KMgSb (space group No. 129)
functional: HSE06
calculated lowest direct bandgap: 1.978 eV

CaCuSnO<sub>4</sub> (space group No. 107), pressure: 6 GPa
functional: MACE-MPA-0 (machine-learned potential)
average volume per atom: 11.7 Å3/atom

ordered Hf<sub>0.5</sub>Zr<sub>0.5</sub>N (space group No. 12), -3.6% uniaxial strain parallel to [010]
functional: LDA
N(E) within ~0.2 eV of E<sub>F</sub>: 0.296 states/eV per atom

HfSnO<sub>4</sub> (space group No. 65), +0.8% biaxial strain parallel to (100)
functional: LDA
reciprocal of the direction-averaged inverse hole effective mass: 1.644 m0
elastic strain energy: 2.496 meV/atom
mean in-plane stress (negative in compression): 4.316 GPa

ordered Ta<sub>0.5</sub>Nb<sub>0.5</sub>N (space group No. 123)
functional: PBE
remark: doubtful
N(E) within ~0.2 eV of E<sub>F</sub>: 0.455 states/eV per atom
mean magnitude of the group velocity on the Fermi surface: 8.005 10⁵ m/s

NaCl (space group No. 194)
functional: MACE-MPA-0+D3(BJ) (machine-learned potential)
average volume per atom: 26.9 Å3/atom
lab value: NaCl (Fm-3m): volume 22.43 Å³/atom (298 K, diffraction)

MgLa6Al (space group P4/mmm)
functional: PBE
N(E) within ~0.2 eV of E<sub>F</sub>: 1.246 states/eV per atom

MgF2 (space group Pa-3), at 10 GPa
functional: PBE
calculated band-gap energy: 7.64 eV
lab value: MgF2 (P42/mnm) at ambient pressure: band gap 12.2 eV

Ti<sub>2</sub>NbRu<sub>4</sub>Al (space group No. 166), +1.6% biaxial strain parallel to (11-20)
functional: PBE
N(E) within ~0.2 eV of E<sub>F</sub>: 0.172 states/eV per atom
elastic strain energy: 7.904 meV/atom
mean in-plane stress (negative in compression): 5.661 GPa

CuBiPCl (space group P3m1)
functional: PET-MAD-S 1.6+D3(BJ) (machine-learned potential)
remark: without LO-TO splitting
highest optical phonon frequency at Γ: 420 cm-1

Al<sub>4</sub>WC<sub>5</sub> (space group No. 166)
functional: PBEsol
ρ<sub>calc</sub>: 6.017 g/cm^3
average nearest-neighbor distance: 2.117 Å
cell parameter a: 2.963 Å
cell parameter along the c axis: 38.31 Å
⟨d⟩ from the Al site to its 6 NNs: 2.133 Å

Pb₂CuTeO₆ (space group Fm3̄m)
functional: PBEsol
ΔH<sub>f</sub>: -0.98 eV/atom

Ag<sub>3</sub>SBr (space group No. 146)
functional: PET-MAD-S 1.6 (machine-learned potential)
C<sub>44</sub>: 8.97 GPa
ν<sub>H</sub>: 0.393
longitudinal wave speed c<sub>L</sub> in a polycrystal: 2.813 km/s
polycrystalline transverse sound velocity: 1.181 km/s
Debye characteristic temperature from elastic data: 140.2 K

MgZn4O5 (space group R3m)
functional: MACE-MPA-0+D3(BJ) (machine-learned potential)
ΔH<sub>f</sub>: -1.82 eV/atom

PbZrO<sub>3</sub> (space group No. 99), -2% biaxial strain parallel to (001)
functional: rev-vdW-DF2
electron effective mass m*: 0.32 m0

InNO<sub>4</sub> (space group No. 154)
functional: SevenNet-l3i5 (machine-learned potential)
ΔH<sub>f</sub>: -0.47 eV/atom